Computed values

GW (G0W0@LDA) run on PbSnO₂ (P4mm, No. 99) finished: calculated bandgap = 1.29 eV
DFT (LDA) run on InBAl₂Sb₄ (Pm, No. 6) (remark: doubtful: the gap is so narrow that the bands may be crossed or inverted) finished: calculated lowest direct band-gap energy E_dir = 0.086 eV
WC run on WSe3 (P4/nmm) (remark: doubtful) finished: average DOS within approximately ±0.2 eV of the Fermi level = 0.222 states/eV per atom
SevenNet-0 (machine-learned potential) run on InGaSb₂ (Ima2, No. 46) finished: formation energy from the elements = -0.12 eV per atom
PET-MAD-S 1.6+D3(BJ) (machine-learned potential) run on GaB₇N₄P₄ (Pmm2, No. 25) (remark: without LO-TO splitting) finished: ω_max(Γ) = 1305 cm^-1
vdW-DF-cx run on Ba₂SrSn₃O₉ (P2/m, No. 10), cell parameters taken from Ba₂SrTi₃O₉ finished: electron effective mass = 0.23 m_e
DFT-PBE run on CaOsO₂Te (P4/mmm, No. 123) finished: volume per atom = 18.5 A^3/atom
RPBE run on Pb₆SSe₃Te₂ (P3m1, No. 156) finished: volume per atom = 32.8 A^3/atom
DFT (LDA) run on ThNi₅ (P6/mmm, No. 191), (0001) in-plane biaxial strain of +0.75% finished: average DOS within approximately ±0.2 eV of the Fermi level = 1.209 states/eV per atom, degree of spin polarisation around E_F = -10.46 %, maximum site-projected spin moment = 0.143 Bohr magnetons
GW (G0W0@PBE) run on AlInGa₂O₆ (P3̄m1, No. 164) finished: calculated lowest direct band-gap energy E_dir = 3.580 eV
SevenNet-0 (machine-learned potential) run on InTe (Fm-3m) finished: volume per atom = 31.3 A^3/atom [expt.: volume 29.22 Å³/atom (diffraction)]
DFT-PBEsol run on NiAs-type ScTe, (0001) in-plane biaxial strain of +3% finished: lattice strain perpendicular to the (0001) planes = -3.448 %